Computed values

With r2SCAN+rVV10, we obtain for La2CeP3 in P-3m1 a volume per atom of 26.9 Å^3/atom.

With r²SCAN, we obtain for tetragonal Ti4Cu3Au intermetallic in P4mm a volume per atom of 14.8 Å^3/atom.

Calculations on monoclinic Y2Ni2Ga intermetallic in C2/c with r²SCAN yield a volume per atom of 18.4 Å^3/atom.

As measured, PNH2F2 (P21/c) has a volume of 12.36 Å³/atom (diffraction). With r2SCAN+rVV10, we obtain for monoclinic PNH2F2 in P2_1/c a volume per atom of 11.3 Å^3/atom.

Calculations on tetragonal K2MnCl2F2 in I4/mmm with r2SCAN+U yield a volume per atom of 20.6 Å^3/atom.

With r²SCAN, we obtain for orthorhombic Y6PtZn5 intermetallic in Cmmm a volume per atom of 22.3 Å^3/atom.

Calculations on monoclinic Cs2TcBr4Cl2 in C2/m with r2SCAN+rVV10 yield a volume per atom of 31.8 Å^3/atom.

With r2SCAN+rVV10, we obtain for monoclinic Hf3TeCl7 in Cm a volume per atom of 27.2 Å^3/atom.

With r²SCAN, we obtain for monoclinic RuCuZn4 intermetallic in C2/m a volume per atom of 13.2 Å^3/atom.

With r²SCAN, we obtain for orthorhombic CePr3N4 (cerium praseodymium nitride) in Cmmm a volume per atom of 17.3 Å^3/atom.

With r²SCAN, we obtain for Sc7Au2Te2 in Imm2 a volume per atom of 23.1 Å^3/atom.

Calculations on KLiCuI3 in P21/m with r2SCAN+rVV10 yield a volume per atom of 31.8 Å^3/atom.

Calculations on monoclinic CdNiCl4 (cadmium nickel chloride) in C2/m with r2SCAN+U+rVV10 yield a volume per atom of 22.2 Å^3/atom.

With r2SCAN+U+rVV10, we obtain for rhombohedral Rb3Mn2I8 (rubidium manganese iodide) in R-3m a volume per atom of 43.9 Å^3/atom.

With r2SCAN+rVV10, we obtain for monoclinic CsCaPSe4 in P2_1/m a volume per atom of 30.3 Å^3/atom.

Measurements on KAl2Br7 (P21/c) find a volume of 34.86 Å³/atom (diffraction). With r2SCAN+rVV10, we obtain for KAl2Br7 in P21/c a volume per atom of 33.1 Å^3/atom.